rhombohedral Pb6SnS7 [R-3] by GGA-PBEsol => cell length a 11.01 angstrom, c-axis lattice parameter 10.17 angstrom, density ρ 7.407 g cm⁻³, average nearest-neighbor distance 2.916 angstrom
tetragonal HfZrSi2O8 [I-4m2], biaxial ε∥ = -4.5%, (110) plane by GGA-PBEsol => cell length a 6.630 angstrom, c-axis lattice parameter 5.704 angstrom, density ρ 6.042 g cm⁻³, average nearest-neighbor distance 1.696 angstrom, shortest bond length from O to its first coordination sphere 1.610 angstrom, maximum distance from O to its first-shell neighbors 1.611 angstrom
trigonal CrFeAs2 [P-3m1] by GGA-PBE => cell length a 3.643 angstrom, c-axis lattice parameter 5.234 angstrom, density ρ 7.112 g cm⁻³, average nearest-neighbor distance 2.448 angstrom, shortest bond length from As to its first coordination sphere 2.416 angstrom, maximum distance from As to its first-shell neighbors 2.542 angstrom
monoclinic NaCrSe2 [C2/m], at a pressure of 3 GPa by GGA-PBE (remark: not the ground state) => cell length a 6.343 angstrom, unit cell dimension b 3.716 angstrom, c-axis lattice parameter 7.086 angstrom, density ρ 4.867 g cm⁻³, average nearest-neighbor distance 2.633 angstrom, shortest bond length from Na to its first coordination sphere 2.913 angstrom
NaCl-type CrTe by GGA-PBE => cell length a 5.722 angstrom, density ρ 6.368 g cm⁻³, average nearest-neighbor distance 2.861 angstrom
CsSnBrI2 perovskite [P4/mmm], biaxial ε∥ = -1.5%, (001) plane by r²SCAN => cell length a 6.169 angstrom, c-axis lattice parameter 5.847 angstrom, density ρ 4.367 g cm⁻³, average nearest-neighbor distance 3.253 angstrom, shortest bond length from I to its first coordination sphere 3.085 angstrom, maximum distance from I to its first-shell neighbors 3.085 angstrom
NiSi [Pmmn], +1.2% uniaxial strain along [010] by GGA-PBEsol => cell length a 2.924 angstrom, unit cell dimension b 3.311 angstrom, c-axis lattice parameter 4.676 angstrom, density ρ 6.368 g cm⁻³, average nearest-neighbor distance 2.332 angstrom, shortest bond length from Si to its first coordination sphere 2.332 angstrom; vs expt.: NiSi (Pmmn): a = 3.021 Å (synchrotron powder XRD, on the paper's own axes); unstrained NiSi (orthorhombic, Pnma): density = 5.92 g/cm³ (theoretical density)
monoclinic HfTi7Si7Ge [Pm] by r²SCAN => cell length a 6.588 angstrom, unit cell dimension b 3.663 angstrom, c-axis lattice parameter 10.08 angstrom, density ρ 5.344 g cm⁻³, average nearest-neighbor distance 2.498 angstrom, interaxial angle β in the conventional cell 90.31 deg
pyrite-type SnO2 [Pa-3] by GGA-PBE => cell length a 5.175 angstrom, density ρ 7.223 g cm⁻³, average nearest-neighbor distance 2.113 angstrom, shortest bond length from O to its first coordination sphere 2.113 angstrom, maximum distance from O to its first-shell neighbors 2.113 angstrom; vs expt.: SnO2 (cassiterite, P42/mnm): density = 6.95 g/cm³ (single crystal)
HfCo2Al2 [Pbcm] by GGA-PBE => cell length a 7.711 angstrom, unit cell dimension b 7.177 angstrom, c-axis lattice parameter 5.122 angstrom
SrPbTi2O6 [P4/mmm] by GGA-PBEsol => cell length a 5.530 angstrom, c-axis lattice parameter 3.914 angstrom, density ρ 6.750 g cm⁻³, average nearest-neighbor distance 2.116 angstrom
t-HfO2 by GGA-PBE => cell length a 3.589 angstrom, c-axis lattice parameter 5.229 angstrom, density ρ 10.38 g cm⁻³, average nearest-neighbor distance 2.064 angstrom, shortest bond length from O to its first coordination sphere 2.064 angstrom, maximum distance from O to its first-shell neighbors 2.064 angstrom; vs expt.: HfO2 (phase not stated): density = 10.2 g/cm³